Relaxed structures from a DFT study of interstitial Fe in SnO (P4/nmm)

They can include metastable forms and reference structures, such as a clean host or a free molecule. Learned potentials proposed many of the starting structures, and made any amorphous part.

A periodic cell (FeO24Sn24, charge +2, atomic moments summing to 3.7 μB), relaxed in r2SCAN+rVV10 with forces of up to 0.10 eV/Å left:
49
Lattice="7.5891 -3.7946 4.7668 3.7946 7.5891 -4.7668 -3.7946 7.5891 4.7668" pbc="T T T"
Sn 2.849 2.776 -1.158
Sn 2.855 6.606 -1.127
Sn 2.838 10.465 -1.12
Sn 6.59 6.745 -0.921
O 10.221 4.796 -0.16
O 0.855 2.768 -0.087
O 4.903 2.788 -0.094
O 6.65 4.828 -0.056
O 2.844 8.533 -0.05
O 8.511 2.852 0.019
O 2.871 4.607 -0.019
O 1.014 6.573 0.033
O 0.978 10.466 0.041
O 2.916 0.958 0.124
O 4.699 6.605 0.097
O 4.671 10.485 0.103
O 6.568 8.576 0.35
Sn 5.183 0.936 1.017
Sn 0.47 0.971 1.083
Sn 4.739 4.641 1.141
Sn 0.971 4.667 1.14
Sn 0.929 12.4 1.121
Sn 8.454 4.744 1.154
Sn 1.001 8.518 1.166
Sn 4.609 8.542 1.286
Fe 2.838 0.985 1.981
Sn 2.934 6.519 3.499
Sn 6.553 10.397 3.521
Sn 2.93 10.489 3.488
Sn 6.546 -0.846 3.551
Sn 6.688 6.58 3.618
Sn -0.957 6.706 3.623
Sn 6.676 2.824 3.654
Sn 2.798 2.796 3.862
O 3.031 8.485 4.551
O 4.787 6.541 4.736
O -2.981 6.748 4.703
O 1.072 6.679 4.68
O 6.639 8.524 4.706
O 4.697 -0.831 4.834
O 6.668 0.954 4.801
O 4.752 2.818 4.803
O 2.844 4.669 4.774
O 6.712 4.693 4.805
O -0.974 4.872 4.757
Sn 4.789 4.737 5.944
Sn 0.92 4.846 5.925
Sn 4.818 8.499 5.857
Sn 4.809 0.983 6.053

A periodic cell (FeO24Sn24, charge +2), relaxed in r2SCAN+rVV10 with forces of up to 0.12 eV/Å left:
49
Lattice="7.5891 -3.7946 4.7668 3.7946 7.5891 -4.7668 -3.7946 7.5891 4.7668" pbc="T T T"
Sn 2.875 2.789 -1.187
Sn 2.846 6.656 -1.141
Sn 2.82 10.443 -1.113
Sn 6.597 6.911 -0.917
O 0.905 2.773 -0.126
O 4.905 2.816 -0.073
O 2.899 4.652 -0.072
O 6.63 4.927 -0.125
O 2.949 0.94 0.049
O 8.468 2.89 0.027
O 10.28 4.811 -0.049
O 1.005 6.568 0.027
O 2.787 8.548 -0.019
O 0.94 10.478 0.047
O 4.679 6.686 0.079
O 4.667 10.427 0.085
O 6.589 8.574 0.532
Sn 5.086 0.918 0.983
Sn 0.619 0.976 1.053
Sn 1.026 4.658 1.122
Sn 4.757 4.702 1.1
Sn 8.421 4.792 1.149
Sn 0.927 12.398 1.129
Sn 0.955 8.514 1.172
Sn 4.572 8.55 1.328
Fe 2.853 0.982 1.969
Sn 2.928 6.498 3.498
Sn 2.909 10.525 3.497
Sn 6.554 -0.858 3.578
Sn 6.676 2.791 3.648
Sn 6.66 6.596 3.62
Sn -0.95 6.665 3.612
Sn 6.541 10.419 3.563
Sn 2.816 2.629 3.861
O 2.979 8.489 4.59
O 2.86 4.571 4.697
O 4.751 6.543 4.75
O 1.083 6.628 4.675
O -2.958 6.735 4.7
O 6.605 8.546 4.727
O 4.711 -0.805 4.836
O 6.711 0.923 4.822
O 4.781 2.763 4.813
O 6.687 4.683 4.772
O -0.965 4.825 4.759
Sn 4.759 4.7 5.906
Sn 0.949 4.788 5.891
Sn 4.771 8.511 5.871
Sn 4.86 0.973 6.096

A periodic cell (FeO24Sn24, charge +2, atomic moments summing to 2 μB), relaxed in r2SCAN+rVV10:
49
Lattice="7.5891 -3.7946 4.7668 3.7946 7.5891 -4.7668 -3.7946 7.5891 4.7668" pbc="T T T"
Sn 2.85 2.782 -1.178
Sn 2.865 6.62 -1.125
Sn 2.843 10.46 -1.11
Sn 6.569 6.755 -0.936
O 0.872 2.792 -0.112
O 4.885 2.796 -0.095
O 10.288 4.8 -0.071
O 2.913 0.948 0.026
O 8.504 2.87 0.02
O 2.883 4.628 -0.029
O 6.638 4.831 -0.047
O 0.992 6.573 0.003
O 2.836 8.538 -0.024
O 0.959 10.462 0.035
O 4.691 6.623 0.128
O 8.487 6.737 0.075
O 4.668 10.478 0.123
O 6.583 8.575 0.359
Sn 5.111 0.93 0.965
Sn 0.631 0.978 1.058
Sn 0.979 4.678 1.127
Sn 0.932 12.392 1.129
Sn 4.736 4.651 1.15
Sn 8.465 4.758 1.171
Sn 0.977 8.514 1.152
Sn 4.617 8.547 1.299
Fe 2.889 0.976 2.026
Sn 2.934 6.511 3.505
Sn 2.923 10.514 3.501
Sn 6.532 -0.866 3.576
Sn 6.651 2.809 3.638
Sn 6.675 6.595 3.614
Sn -0.966 6.691 3.608
Sn 6.559 10.416 3.553
Sn 2.785 2.774 3.841
O 3.003 8.491 4.572
O 4.777 6.552 4.748
O -2.958 6.733 4.699
O 1.056 6.659 4.662
O 6.633 8.541 4.713
O 6.658 0.941 4.798
O 4.75 2.811 4.811
O 2.852 4.662 4.771
O 6.695 4.687 4.772
O -0.968 4.851 4.763
Sn 4.786 4.724 5.933
Sn 0.924 4.836 5.929
Sn 4.8 8.507 5.865
Sn 4.806 0.975 6.049

A periodic cell (FeO24Sn24, atomic moments summing to 2.1 μB), relaxed in r2SCAN+rVV10 with forces of up to 0.22 eV/Å left:
49
Lattice="7.5891 -3.7946 4.7668 3.7946 7.5891 -4.7668 -3.7946 7.5891 4.7668" pbc="T T T"
Sn 2.844 2.885 -1.243
Sn 2.911 6.61 -1.12
Sn 2.917 10.443 -1.132
Sn 6.638 6.446 -0.995
O 4.775 2.845 -0.102
O 0.899 2.883 -0.114
O 2.853 4.695 0.032
O 0.977 6.627 -0.007
O 2.927 8.516 0.002
O 1.016 10.425 0.008
O 6.685 4.648 0.103
O 4.768 6.549 0.132
O 8.535 6.587 0.12
O 6.644 8.548 0.093
O 4.745 10.51 0.13
Sn 0.907 0.973 0.976
Sn 4.796 0.964 1.001
Sn 0.937 4.718 1.138
Sn 0.984 12.366 1.131
Sn 4.71 4.642 1.22
Sn 8.607 4.685 1.222
Sn 1.013 8.528 1.15
Sn 4.781 8.533 1.208
Fe 2.84 0.953 2.509
Sn -0.946 6.638 3.514
Sn 6.551 -0.905 3.589
Sn 6.615 2.859 3.65
Sn 2.893 6.64 3.589
Sn 6.697 6.619 3.624
Sn 2.901 10.432 3.585
Sn 6.639 10.403 3.564
Sn 2.846 3.045 3.781
O -0.964 8.564 4.542
O 6.64 -2.851 4.727
O -0.939 4.796 4.745
O -2.859 6.643 4.675
O 0.96 6.668 4.668
O 2.878 8.537 4.743
O 6.681 8.521 4.748
O 6.579 0.967 4.776
O 6.691 4.757 4.815
O 4.787 6.651 4.761
O 4.793 10.407 4.769
O 4.744 2.931 4.879
O 2.855 4.843 4.877
Sn 4.801 8.534 5.919
Sn 4.728 0.958 5.974
Sn 0.896 4.849 5.97
Sn 4.81 4.811 5.994

A periodic cell (FeO50Sn50, charge +2, atomic moments summing to 3.7 μB), relaxed in r2SCAN+rVV10:
101
Lattice="0 -11.3837 4.7668 -7.5891 3.7946 9.5336 -11.3837 3.7946 -4.7668" pbc="T T T"
Sn -8.555 -0.982 -1.167
Sn -12.321 -0.925 -1.151
Sn -12.342 2.847 -1.116
Sn -8.547 2.886 -0.942
O -10.552 -4.824 -0.064
O -8.56 -2.961 -0.046
O -12.334 -2.827 -0.017
O -4.783 -2.846 -0.002
O -10.395 -0.974 0.034
O -6.713 -0.993 0.027
O -2.912 -0.981 -0.046
O -12.313 0.946 0.028
O -4.809 0.947 -0.042
O -8.542 0.995 -0.031
O -14.236 2.832 0.001
O -10.445 2.856 0.067
Sn -10.905 -6.634 1.096
Sn -6.212 -6.62 1.083
Sn -10.45 -2.905 1.127
Sn -6.664 -2.916 1.132
Sn -2.858 -2.831 1.142
Sn -2.972 0.938 1.106
Sn -14.238 0.946 1.169
Sn -10.453 0.92 1.193
Sn -6.658 0.914 1.168
Sn -14.262 4.742 1.152
Fe -8.557 -6.621 2.012
Sn -1.042 -8.468 3.529
Sn -4.789 -8.486 3.622
Sn -12.341 -4.753 3.644
Sn -4.758 -4.725 3.641
Sn -4.76 -0.962 3.62
Sn -12.346 -0.935 3.61
Sn -8.544 -0.928 3.606
Sn -12.361 2.84 3.622
Sn -8.54 2.848 3.609
Sn -16.124 2.883 3.62
Sn -8.557 -4.763 3.836
O -1.154 -10.43 4.617
O -2.911 -8.497 4.749
O -2.846 -4.725 4.746
O -4.749 0.934 4.749
O -16.137 0.96 4.742
O -10.449 2.841 4.744
O -16.128 4.87 4.738
O -18.125 6.745 4.703
O -6.647 -8.502 4.84
O -12.355 -6.65 4.796
O -4.76 -6.601 4.788
O -10.46 -4.753 4.843
O -14.229 -4.745 4.763
O -6.659 -4.74 4.834
O -8.558 -2.874 4.757
O -12.334 -2.84 4.751
O -4.764 -2.848 4.795
O -14.236 -0.947 4.76
O -10.434 -0.931 4.758
O -6.665 -0.949 4.779
O -12.366 0.959 4.781
O -8.535 0.96 4.76
O -6.633 2.844 4.752
O -14.268 2.89 4.805
O -12.337 4.745 4.756
O -8.555 -6.63 5.047
Sn -2.852 -6.619 5.915
Sn -14.234 -2.838 5.916
Sn -10.476 -2.804 5.936
Sn -14.258 0.95 5.917
Sn -10.44 0.966 5.908
Sn -6.643 0.965 5.909
Sn -18.023 4.826 5.905
Sn -14.223 4.812 5.9
Sn -10.51 -6.65 6.041
Sn -6.588 -6.621 6.044
Sn -6.634 -2.813 5.958
Sn -12.253 -4.793 8.305
Sn -12.267 -0.864 8.28
Sn -8.622 2.79 8.287
Sn -4.746 -8.531 8.378
Sn -8.51 -4.762 8.37
Sn -16.129 -4.662 8.398
Sn -4.745 -4.746 8.38
Sn -16.147 -1.022 8.385
Sn -8.491 -0.896 8.368
Sn -12.399 2.819 8.36
O -12.157 -2.822 9.378
O -8.534 -6.657 9.526
O -4.744 -6.643 9.54
O -10.392 -4.755 9.529
O -14.122 -4.659 9.481
O -6.641 -4.743 9.54
O -8.497 -2.813 9.49
O -14.139 -1.017 9.458
O -10.4 -0.882 9.487
O -8.519 0.987 9.54
O -6.606 -0.887 9.57
O -16.105 -2.833 9.687
Sn -10.333 -2.807 10.63
Sn -10.43 -6.647 10.671
Sn -6.647 -6.648 10.682
Sn -6.615 -2.832 10.674

A periodic cell (FeO50Sn50, charge +1, atomic moments summing to 2.8 μB), relaxed in r2SCAN+rVV10:
101
Lattice="0 -11.3837 4.7668 -7.5891 3.7946 9.5336 -11.3837 3.7946 -4.7668" pbc="T T T"
Sn -8.556 -0.98 -1.164
Sn -12.334 -0.934 -1.143
Sn -12.334 2.836 -1.107
Sn -8.572 2.892 -0.94
O -10.532 -4.795 -0.086
O -8.555 -2.947 -0.041
O -12.346 -2.833 -0.008
O -4.765 -2.827 -0.005
O -10.404 -0.981 0.026
O -6.707 -0.981 0.021
O -2.89 -0.962 -0.036
O -12.318 0.926 0.045
O -4.799 0.939 -0.002
O -8.555 0.987 -0.022
O -14.235 2.818 0.015
O -10.461 2.841 0.11
Sn -10.779 -6.635 1.084
Sn -10.441 -2.91 1.129
Sn -6.662 -2.911 1.124
Sn -2.855 -2.826 1.146
Sn -2.93 0.941 1.125
Sn -14.242 0.935 1.182
Sn -10.454 0.903 1.205
Sn -6.665 0.915 1.178
Sn -14.258 4.729 1.17
Fe -8.513 -6.629 2.074
Sn -1.035 -8.481 3.542
Sn -4.795 -8.506 3.635
Sn -4.773 -4.734 3.647
Sn -8.545 -0.952 3.607
Sn -4.759 -0.972 3.637
Sn -12.348 -0.946 3.623
Sn -12.354 2.828 3.627
Sn -8.536 2.839 3.618
Sn -16.13 2.877 3.625
Sn -12.334 -4.765 3.66
Sn -8.579 -4.791 3.84
O -1.095 -10.428 4.65
O -16.131 4.844 4.742
O -18.104 6.71 4.687
O -2.897 -8.516 4.764
O -12.356 -6.661 4.806
O -4.758 -6.62 4.789
O -14.235 -4.751 4.785
O -2.855 -4.733 4.762
O -8.56 -2.889 4.769
O -4.77 -2.851 4.812
O -12.337 -2.841 4.776
O -6.671 -0.964 4.784
O -14.241 -0.949 4.773
O -10.43 -0.945 4.766
O -12.357 0.949 4.788
O -8.536 0.946 4.756
O -4.75 0.924 4.772
O -16.143 0.96 4.763
O -10.44 2.832 4.753
O -6.635 2.835 4.77
O -14.262 2.877 4.797
O -12.329 4.726 4.759
O -6.653 -8.517 4.857
O -10.473 -4.758 4.886
O -6.66 -4.752 4.855
O -8.556 -6.641 5.085
Sn -2.856 -6.63 5.925
Sn -14.242 -2.844 5.929
Sn -6.65 0.947 5.921
Sn -14.256 0.952 5.926
Sn -10.433 0.956 5.912
Sn -18.024 4.818 5.904
Sn -14.229 4.802 5.897
Sn -10.473 -2.812 5.958
Sn -6.645 -2.831 5.968
Sn -10.516 -6.663 6.064
Sn -6.589 -6.634 6.053
Sn -12.259 -4.809 8.299
Sn -12.265 -0.857 8.277
Sn -8.606 2.804 8.3
Sn -4.744 -8.545 8.394
Sn -8.519 -4.762 8.384
Sn -16.133 -4.668 8.37
Sn -4.749 -4.741 8.392
Sn -16.147 -1.02 8.356
Sn -8.507 -0.908 8.37
Sn -12.384 2.838 8.372
O -12.185 -2.831 9.355
O -14.135 -0.98 9.433
O -8.533 -6.659 9.535
O -4.749 -6.644 9.543
O -10.406 -4.763 9.534
O -14.128 -4.705 9.454
O -8.52 -2.821 9.505
O -10.416 -0.889 9.5
O -8.531 0.979 9.534
O -6.649 -4.739 9.553
O -16.086 -2.836 9.562
O -6.624 -0.9 9.561
Sn -13.875 -2.831 10.549
Sn -10.374 -2.815 10.633
Sn -10.433 -6.654 10.68
Sn -6.647 -6.65 10.692
Sn -6.63 -2.827 10.691

A periodic cell (FeO24Sn24, charge +2, atomic moments summing to 3.8 μB), relaxed in r2SCAN+rVV10:
49
Lattice="7.5891 -3.7946 4.7668 3.7946 7.5891 -4.7668 -3.7946 7.5891 4.7668" pbc="T T T"
Sn 4.289 8.094 -3.323
Sn 2.98 2.899 -1.331
Sn 2.884 6.679 -1.086
Sn 6.675 6.703 -1.142
Sn 2.885 10.457 -1.146
O 2.906 4.81 -0.091
O 6.653 4.803 -0.051
O 0.981 6.688 -0.091
O 0.959 10.427 -0.062
O 4.788 2.904 -0.041
O 1.042 2.972 0.019
O 10.402 4.724 0.049
O 4.762 6.692 0.005
O 2.869 8.549 0.013
O 0.914 14.192 0.049
O 6.655 8.557 0.08
O 4.754 10.444 0.065
Sn 4.889 0.93 1.107
Sn 4.771 4.778 1.122
Sn 8.457 4.769 1.142
Sn 0.942 4.895 1.116
Sn 0.946 8.564 1.115
Sn 0.955 12.253 1.113
Sn 4.737 8.544 1.214
Fe 2.283 2.29 1.312
Sn 6.604 2.868 3.555
Sn 2.876 6.616 3.582
Sn 6.613 6.625 3.575
Sn 6.6 10.402 3.565
Sn 2.877 10.463 3.566
Sn 6.701 -0.937 3.675
Sn -0.937 6.69 3.666
Sn 2.839 2.832 3.769
O 6.635 4.736 4.738
O 2.891 8.549 4.704
O 6.634 8.525 4.721
O -0.773 8.604 4.704
O 4.736 10.453 4.742
O 4.769 -0.913 4.769
O 6.67 1.003 4.772
O 4.731 2.842 4.753
O -0.932 4.747 4.782
O 2.857 4.713 4.756
O 1.004 6.629 4.77
O 4.737 6.639 4.77
Sn 0.954 4.775 5.947
Sn 4.77 4.759 5.925
Sn 4.767 8.555 5.88
Sn 4.789 0.956 5.954

A periodic cell (FeO24Sn24, charge +2, atomic moments summing to 3.8 μB), relaxed in r2SCAN+rVV10 with forces of up to 0.26 eV/Å left:
49
Lattice="7.5891 -3.7946 4.7668 3.7946 7.5891 -4.7668 -3.7946 7.5891 4.7668" pbc="T T T"
Sn 2.268 9.898 -1.498
Sn 2.86 2.817 -1.125
Sn 2.821 6.504 -1.124
Sn 6.589 6.637 -1.134
O 2.748 8.456 -0.08
O 0.863 10.405 -0.053
O 0.905 2.81 -0.045
O 4.744 2.871 0.038
O 8.527 2.869 0.041
O 10.404 4.723 -0.028
O 4.692 6.597 0.01
O 8.528 6.612 -0.027
O 6.64 8.508 0.026
O 2.85 0.981 0.114
O 2.773 4.691 0.087
O 6.643 4.753 0.064
O 0.894 6.579 0.079
Sn 0.867 4.673 1.045
Sn 8.52 4.726 1.018
Sn 4.686 8.57 1.098
Sn 0.984 12.309 1.107
Sn 0.902 0.95 1.165
Sn 4.792 1.004 1.234
Sn 4.726 4.742 1.229
Sn 0.883 8.495 1.219
Sn 6.619 -0.976 3.549
Fe 0.259 4.071 3.469
Sn 6.625 2.868 3.63
Sn 2.816 10.426 3.64
Sn 6.637 10.397 3.619
Sn 2.951 2.84 3.665
Sn 2.837 6.655 3.687
Sn 6.494 6.654 3.651
Sn -0.933 6.77 3.71
O 6.614 0.918 4.688
O 4.772 2.814 4.836
O 1.056 2.917 4.799
O 6.616 4.737 4.808
O 2.884 4.76 4.84
O -2.857 6.661 4.767
O 6.606 8.548 4.787
O 2.863 8.575 4.799
O -0.864 4.898 4.861
O 1.004 6.696 4.888
O 4.717 6.654 4.853
Sn 4.752 0.907 5.914
Sn 4.747 4.741 5.997
Sn 4.737 8.552 5.981
Sn 1.026 4.82 6.107

A periodic cell (FeO24Sn24, charge +1, atomic moments summing to 2.9 μB), relaxed in r2SCAN+rVV10 with forces of up to 0.12 eV/Å left:
49
Lattice="7.5891 -3.7946 4.7668 3.7946 7.5891 -4.7668 -3.7946 7.5891 4.7668" pbc="T T T"
Sn 2.886 10.472 -1.161
Sn 2.809 2.789 -1.127
Sn 6.605 6.407 -1.078
Sn 2.882 6.562 -1.143
O 4.812 2.774 -0.08
O 2.952 8.502 -0.07
O 0.815 2.872 -0.047
O 2.842 4.629 0.045
O 6.695 4.633 0.034
O 1.001 6.605 -0.009
O 8.463 6.628 0.041
O 1.032 10.409 0.003
O 0.835 14.26 -0.037
O 2.755 0.983 0.099
O 4.775 6.502 0.071
Sn 0.692 0.959 1.056
Sn 4.96 0.976 1.098
Sn 4.782 8.532 1.111
Sn 0.948 12.342 1.119
Sn 4.712 4.628 1.189
Sn 0.9 4.725 1.153
Sn 8.566 4.694 1.166
Sn 1.055 8.521 1.152
Fe 2.816 0.966 2.389
Sn 6.614 10.38 3.523
Sn 6.54 -0.878 3.573
Sn 6.632 2.876 3.648
Sn 2.892 6.636 3.583
Sn 6.698 6.564 3.595
Sn -0.981 6.733 3.631
Sn 2.917 10.389 3.566
Sn 2.815 3.097 3.713
O 6.553 -2.818 4.642
O 2.787 0.99 4.655
O 4.805 6.596 4.736
O 0.965 6.744 4.714
O 2.947 8.508 4.743
O 6.684 8.466 4.689
O 6.545 1.006 4.778
O 0.923 2.962 4.842
O 4.694 2.959 4.794
O 6.717 4.721 4.85
O 2.81 4.849 4.848
O -0.976 4.857 4.751
O 4.81 10.377 4.765
Sn 4.654 0.981 5.887
Sn 0.884 4.859 5.949
Sn 4.863 8.497 5.902
Sn 4.806 4.794 5.989

A periodic cell (FeO24Sn24, charge +1, atomic moments summing to 2.9 μB), relaxed in r2SCAN+rVV10:
49
Lattice="7.5891 -3.7946 4.7668 3.7946 7.5891 -4.7668 -3.7946 7.5891 4.7668" pbc="T T T"
Sn 2.898 2.799 -1.317
Sn 2.862 6.617 -1.158
Sn 6.677 6.684 -1.209
Sn 2.873 10.434 -1.144
O 3.016 4.715 -0.142
O 6.673 4.756 -0.086
O 1.037 2.819 -0.02
O 4.783 2.798 -0.03
O 0.962 6.638 0.035
O 4.79 6.685 -0.019
O 2.858 8.549 0.004
O 0.96 10.447 -0.036
O 4.757 10.452 0.062
Sn 0.946 0.918 1.129
Sn 4.791 0.947 1.146
Sn 4.892 4.815 1.079
Sn 8.565 4.758 1.119
Sn 0.972 8.584 1.139
Sn 0.948 12.344 1.118
Sn 4.727 8.53 1.184
Fe 2.635 3.351 1.34
Sn 0.664 4.993 1.322
Sn 6.697 -0.938 3.622
Sn 6.631 2.874 3.577
Sn -0.915 6.633 3.634
Sn 2.884 6.617 3.631
Sn 6.645 6.638 3.586
Sn 2.879 10.399 3.582
Sn 6.634 10.434 3.576
Sn 2.845 2.868 3.782
O 6.654 -2.835 4.748
O 4.751 -0.922 4.742
O 6.671 4.734 4.741
O -2.835 6.634 4.707
O -0.91 8.506 4.737
O 2.899 8.508 4.747
O 6.647 8.54 4.719
O 2.851 0.984 4.777
O 6.63 0.969 4.792
O 4.753 2.853 4.773
O -0.934 4.754 4.776
O 0.979 6.626 4.761
O 4.78 6.614 4.773
O 4.759 10.445 4.753
O 2.874 4.74 4.853
Sn 4.715 0.927 5.937
Sn 4.803 4.753 5.946
Sn 4.779 8.547 5.905
Sn 0.942 4.779 5.97

A periodic cell (FeO24Sn24, charge +2, net moment 4 μB), relaxed in HSE06 with forces of up to 0.11 eV/Å left:
49
Lattice="7.5891 -3.7946 4.7668 3.7946 7.5891 -4.7668 -3.7946 7.5891 4.7668" pbc="T T T"
Sn 2.845 2.777 -1.152
Sn 2.852 6.604 -1.116
Sn 2.836 10.464 -1.109
Sn 6.59 6.731 -0.886
O 10.217 4.799 -0.163
O 0.845 2.78 -0.096
O 4.914 2.787 -0.103
O 6.66 4.823 -0.05
O 2.845 8.531 -0.054
O 8.514 2.851 0.022
O 2.874 4.6 -0.016
O 1.02 6.572 0.035
O 0.979 10.463 0.04
O 2.898 0.96 0.126
O 4.698 6.6 0.102
O 4.666 10.491 0.11
O 6.56 8.577 0.345
Sn 5.192 0.937 0.979
Sn 0.479 0.969 1.024
Sn 4.739 4.636 1.128
Sn 0.971 4.674 1.131
Sn 8.46 4.739 1.147
Sn 0.925 12.394 1.103
Sn 1.007 8.517 1.155
Sn 4.603 8.541 1.271
Fe 2.842 0.991 1.993
Sn 2.943 6.514 3.513
Sn 6.543 10.389 3.526
Sn 2.939 10.49 3.498
Sn 6.539 -0.833 3.567
Sn 6.688 6.572 3.631
Sn -0.958 6.708 3.628
Sn 6.68 2.825 3.67
Sn 2.795 2.812 3.9
O 3.042 8.481 4.554
O 4.793 6.537 4.741
O -2.996 6.741 4.686
O 1.076 6.682 4.674
O 6.634 8.518 4.699
O 4.694 -0.828 4.844
O 6.664 0.962 4.809
O 4.749 2.822 4.808
O 2.842 4.676 4.783
O 6.717 4.689 4.812
O -0.977 4.879 4.757
Sn 4.824 8.498 5.849
Sn 4.793 4.737 5.938
Sn 0.914 4.851 5.914
Sn 4.805 0.985 6.043

A periodic cell (FeO24Sn24, net moment 2 μB), relaxed in HSE06:
49
Lattice="7.5891 -3.7946 4.7668 3.7946 7.5891 -4.7668 -3.7946 7.5891 4.7668" pbc="T T T"
Sn 2.854 2.779 -1.17
Sn 2.833 6.619 -1.106
Sn 2.837 10.464 -1.105
Sn 6.599 6.869 -0.968
O 0.888 2.757 -0.091
O 4.914 2.867 -0.124
O 10.253 4.772 -0.104
O 6.662 4.902 -0.091
O 8.465 2.88 0.019
O 2.866 4.63 -0.009
O 2.789 8.544 -0.046
O 0.949 10.486 0.041
O 1.005 6.59 0.076
O 4.67 6.655 0.081
O 4.661 10.441 0.104
O 6.596 8.576 0.536
Sn 5.087 0.939 0.957
Sn 0.551 0.946 1.09
Sn 0.992 4.641 1.147
Sn 4.763 4.684 1.108
Sn 8.436 4.796 1.125
Sn 0.933 12.422 1.125
Sn 0.98 8.533 1.164
Sn 4.597 8.54 1.29
Fe 2.813 0.99 1.984
Sn 2.93 6.479 3.513
Sn 2.915 10.538 3.491
Sn 6.566 -0.86 3.576
Sn -0.93 6.692 3.618
Sn 6.541 10.406 3.555
Sn 6.681 2.81 3.678
Sn 6.66 6.597 3.654
Sn 2.816 2.666 3.845
O 2.976 8.494 4.502
O 2.881 4.59 4.745
O 1.107 6.599 4.664
O -2.97 6.715 4.666
O -0.761 8.538 4.718
O 6.575 8.538 4.731
O 4.735 -0.82 4.841
O 6.708 0.937 4.794
O 4.801 2.78 4.836
O 6.698 4.713 4.816
O -0.962 4.851 4.785
O 4.745 6.537 4.764
Sn 4.732 8.52 5.837
Sn 4.757 4.695 5.927
Sn 0.95 4.805 5.911
Sn 4.838 0.963 6.077

A periodic cell (FeO24Sn24, charge -2), relaxed in HSE06:
49
Lattice="7.5891 -3.7946 4.7668 3.7946 7.5891 -4.7668 -3.7946 7.5891 4.7668" pbc="T T T"
Sn 2.842 2.978 -1.432
Sn 2.906 6.681 -1.109
Sn 2.946 10.382 -1.107
Sn 6.596 6.801 -0.813
O 0.968 2.883 -0.26
O 4.74 2.957 -0.245
O 2.853 4.755 -0.059
O 8.487 2.903 0.002
O 0.933 6.636 -0.019
O 2.818 8.53 0.039
O 0.94 10.453 -0.012
O 10.515 4.701 0.064
O 6.639 4.825 0.05
O 4.661 6.643 0.238
O 8.603 6.603 0.22
O 4.704 10.407 0.232
Sn 1.172 0.959 0.831
Sn 4.603 0.985 0.804
O 6.631 8.502 0.781
Sn 1.002 4.652 1.072
Sn 0.933 8.529 1.116
Sn 1.006 12.434 1.071
Sn 4.677 4.648 1.162
Sn 8.576 4.717 1.229
Sn 4.617 8.531 1.417
Fe 2.9 0.904 2.374
Sn -0.879 6.536 3.366
Sn 2.87 6.56 3.542
Sn 6.526 -0.921 3.603
Sn 6.61 10.463 3.599
Sn 2.852 10.557 3.553
Sn 6.552 2.79 3.677
Sn 6.633 6.643 3.671
Sn 2.838 2.613 3.949
O -0.887 8.562 3.987
O -2.798 6.594 4.504
O 0.992 6.567 4.557
O 2.884 4.641 4.732
O -0.905 4.725 4.714
O 2.762 8.585 4.665
O 6.652 0.904 4.78
O 6.601 4.766 4.803
O 4.679 6.665 4.786
O 6.584 8.589 4.759
O 4.799 2.796 5.015
Sn 0.907 4.839 5.922
Sn 4.654 8.579 5.865
Sn 4.708 4.756 5.954
Sn 4.874 0.886 6.157

A periodic cell (FeO24Sn24, charge -2), relaxed in HSE06:
49
Lattice="7.5891 -3.7946 4.7668 3.7946 7.5891 -4.7668 -3.7946 7.5891 4.7668" pbc="T T T"
Sn 2.825 2.96 -1.435
Sn 2.873 6.687 -1.091
Sn 2.925 10.381 -1.112
Sn 6.56 6.725 -0.731
O 4.753 2.962 -0.266
O 0.953 2.846 -0.245
O 2.825 4.733 -0.075
O 8.492 2.915 -0.011
O 0.922 6.628 -0.009
O 0.931 10.468 0.004
O 10.491 4.697 0.086
O 6.622 4.811 0.113
O 2.815 8.543 0.071
O 8.58 6.6 0.21
O 4.722 10.407 0.213
O 4.638 6.627 0.279
Sn 4.71 1.014 0.746
O 6.63 8.475 0.672
Sn 1.101 0.98 0.859
Sn 0.984 4.645 1.094
Sn 0.919 8.539 1.137
Sn 1.001 12.422 1.078
Sn 4.632 4.621 1.186
Sn 8.585 4.703 1.267
Sn 4.628 8.555 1.444
Fe 2.976 0.826 2.366
Sn -0.888 6.554 3.366
Sn 2.883 6.553 3.508
Sn 2.881 10.58 3.51
Sn 6.501 -0.917 3.57
Sn 6.616 10.476 3.58
Sn 6.574 2.783 3.655
Sn 6.638 6.654 3.653
Sn 2.822 2.674 3.919
O -0.854 8.561 4.101
O -2.778 6.628 4.555
O 1.002 6.593 4.563
O 2.797 8.605 4.595
O -0.903 4.732 4.716
O 2.885 4.656 4.737
O 6.648 0.894 4.775
O 6.611 4.766 4.76
O 4.679 6.663 4.772
O 6.596 8.6 4.755
O 4.788 2.789 4.965
Sn 0.908 4.844 5.943
Sn 4.732 4.754 5.95
Sn 4.679 8.586 5.858
Sn 4.861 0.893 6.153

A periodic cell (FeO24Sn24, charge -1, net moment 1 μB), relaxed in HSE06 with forces of up to 0.13 eV/Å left:
49
Lattice="7.5891 -3.7946 4.7668 3.7946 7.5891 -4.7668 -3.7946 7.5891 4.7668" pbc="T T T"
Sn 2.79 2.772 -1.116
Sn 2.805 6.602 -1.114
Sn 2.811 10.477 -1.123
Sn 6.621 6.891 -1.015
O 4.969 2.898 -0.112
O 6.704 4.945 -0.147
O 2.769 8.553 -0.083
O 0.873 2.748 -0.005
O 8.467 2.871 0.046
O 4.655 6.645 0.036
O 0.789 14.293 -0.04
O 2.866 4.583 0.059
O 1.022 6.594 0.131
O 4.646 10.443 0.068
O 0.937 10.498 0.053
O 6.582 8.579 0.483
Sn 5.118 0.95 0.991
Sn 4.802 4.699 1.092
Sn 8.482 4.83 1.092
Sn 0.916 12.429 1.143
Sn 0.997 4.626 1.202
Sn 0.984 8.541 1.168
Sn 0.356 0.939 1.348
Sn 4.588 8.544 1.251
Fe 2.742 0.978 1.878
Sn 2.928 6.482 3.499
Sn 2.938 10.529 3.486
Sn 6.632 -0.866 3.574
Sn 6.567 10.422 3.56
Sn 6.719 2.794 3.681
Sn 6.649 6.604 3.654
Sn -0.956 6.694 3.669
Sn 2.803 2.649 3.766
O 6.417 -2.804 4.523
O 2.99 8.482 4.469
O 2.892 4.553 4.71
O 1.132 6.571 4.673
O -0.659 8.541 4.728
O 4.764 -0.749 4.801
O 6.751 0.953 4.821
O 4.816 2.752 4.786
O 6.703 4.71 4.813
O -0.967 4.88 4.836
O 4.735 6.507 4.766
O 6.563 8.522 4.757
Sn 4.742 4.662 5.901
Sn 0.971 4.787 5.903
Sn 4.727 8.516 5.852
Sn 4.833 0.981 6.061
